{"compound": "KFeZr2O6", "space_group": "Amm2", "method": "PBE", "remark": "not the ground state", "largest spin moment on one atom [μB]": 4.086}
{"compound": "K2NiF4", "space_group": "I4/mmm", "system": "sheared by +3.38% between the [100] and [001] axes", "method": "PW91", "largest spin moment on one atom [μB]": 1.603, "expt.": "unstrained K2NiF4 (K2NiF4 type, I4/mmm): ordered moment 2 μB (for Ni)"}
{"compound": "CuAlCr4S8", "space_group": "F-43m", "system": "under an applied pressure of 9 GPa", "method": "TASK", "largest spin moment on one atom [μB]": 2.993, "expt.": "CuAlCr4S8 (F-43m) at ambient pressure: ordered moment 2.2 μB (for Cr, 2 K, powder neutron diffraction)"}
{"compound": "FeZnO2", "space_group": "C2/m", "system": "on the lattice of FeNiO2", "method": "PBEsol", "largest spin moment on one atom [μB]": 3.440}
{"compound": "Ti2FeRh5B2", "space_group": "P4/mbm", "method": "PBE", "largest spin moment on one atom [μB]": 3.100}
{"compound": "Ca2MnGe2O8", "space_group": "P4bm", "method": "r2SCAN", "largest spin moment on one atom [μB]": 2.630}
{"compound": "PbVO3", "space_group": "P4mm", "system": "spins antiparallel between neighbouring (001) planes", "method": "PBE+D3(BJ)", "largest spin moment on one atom [μB]": 0.937}
{"compound": "CaPbCrNbO6", "space_group": "F-43m", "system": "lattice parameters set to SrPbCrNbO6 values", "method": "PBE", "largest spin moment on one atom [μB]": 2.661}
{"compound": "GdMoO4Cl", "space_group": "C2/m", "method": "PBE+U", "largest spin moment on one atom [μB]": 6.840}
{"compound": "Ti10V3Ge", "space_group": "P63/mmc", "method": "PBE", "largest spin moment on one atom [μB]": 0.000}
{"compound": "MnFeBr6", "space_group": "R3", "system": "(0001) in-plane biaxial strain of +2.4%", "method": "LDA", "largest spin moment on one atom [μB]": 3.788}
{"compound": "TaVSe5", "space_group": "I4mm", "system": "under an applied pressure of 2 GPa", "method": "r2SCAN", "remark": "doubtful", "largest spin moment on one atom [μB]": 1.038}